Task: estimate the LDA result for TaSbO5 (space group P4/nmm).
Answer: calculated VBM–CBM gap 2.3 eV

Task: estimate the B3PW91 result for Ca2PtH4 (space group I4/mmm).
Answer: calculated VBM–CBM gap 1.0 eV

Q: What does LDA+SOC give for InAu2AsS4 (space group P1) (on the lattice of InAu2AsSe4)?
A: The calculated VBM–CBM gap is 1.1 eV.

Task: estimate the LDA result for InBiS3 (space group C2/m).
Answer: calculated VBM–CBM gap 1.2 eV
Experiment gives InBiS3 (Pnma) a band gap of 1.3 eV (film, 500 nm, optical absorption).

Q: What does r²SCAN give for BeO (space group P42/mnm) (-2% uniaxial strain along [110])?
A: The calculated VBM–CBM gap is 8.1 eV.
In experiments on unstrained BeO (wurtzite, P63mc), the band gap is 10.6 eV.

Task: estimate the HSE result for Mg2CdZnTe4 (space group Pmm2) (+3.38% shear strain between [010] and [100]).
Answer: calculated VBM–CBM gap 2.3 eV

Task: estimate the HSE result for Ru3As7P5 (space group P1) (+3% uniaxial strain along [010], other dimensions held).
Answer: calculated VBM–CBM gap 1.4 eV

Q: What does GGA-PBEsol give for AlNbO4 (space group P2/c) (+1% biaxial strain in the (100) plane)?
A: The calculated VBM–CBM gap is 3.2 eV.

Q: What does r2SCAN0 give for alpha-Zn2V2O7?
A: The calculated VBM–CBM gap is 5.3 eV.

Q: What does SCAN+rVV10 give for TiIr2Au (space group P4/mmm) (on the lattice of TiIr2Cu)?
A: The calculated VBM–CBM gap is 0.0 eV.

Q: What does HSE12 give for ScGa2Al2N5 (space group R3m) (+1% biaxial strain in the (0001) plane)?
A: The calculated VBM–CBM gap is 4.1 eV.

Task: estimate the r2SCAN+SOC result for TiWSi4 (space group F222).
Answer: calculated VBM–CBM gap 0.0 eV

Task: estimate the GGA-PBEsol result for Be3ZnS3Se (space group P3m1).
Answer: calculated VBM–CBM gap 2.9 eV

Q: What does HSE give for Ba2CdB2O6 (space group C2/m)?
A: The calculated VBM–CBM gap is 5.0 eV.

Q: What does DD-RSH-CAM give for PtSSe (space group C2/m) (-1.2% biaxial strain in the (100) plane)?
A: The calculated VBM–CBM gap is 1.1 eV.

Q: What does HSE give for Ta2Ti3N5 (space group P-6m2) (on the lattice of Ta2W3N5)?
A: The calculated VBM–CBM gap is 0.0 eV.

Q: What does HSE give for Al2AsSb (space group Pmn21) (at 3 GPa)?
A: The calculated VBM–CBM gap is 1.4 eV.

Q: What does GGA-PBEsol give for YAu2In2 (space group I4/mmm)?
A: The calculated VBM–CBM gap is 0.0 eV.

Q: What does r2SCAN+D3(BJ) give for Rb3WO3F3 (space group R3) (+4.5% shear strain between [1-100] and [11-20])?
A: The calculated VBM–CBM gap is 5.0 eV.

Q: What does HISS give for LaZr5Al4 (space group P4/mmm)?
A: The calculated VBM–CBM gap is 0.0 eV.

Task: estimate the WC result for Al2Co (space group P4/mmm).
Answer: calculated VBM–CBM gap 0.0 eV

Task: estimate the HSE result for InGa3As4 (space group Pmm2) (+0.5% biaxial strain in the (010) plane).
Answer: calculated VBM–CBM gap 0.9 eV
When In0.25Ga0.75As (alloy, F-43m) is measured, the band gap is 1.18 eV (film, strained on GaAs, optical measurement).

Task: estimate the HISS+SOC result for LiCaRuGa3 (space group R3m) (-1.5% biaxial strain in the (0001) plane).
Answer: calculated VBM–CBM gap 0.0 eV

Q: What does HSE give for bct Si (space group I4/mmm) (at 2 GPa)?
A: The calculated VBM–CBM gap is 0.7 eV.
In the lab, Si (diamond structure, Fd-3m) at ambient pressure shows a band gap of 1.12 eV.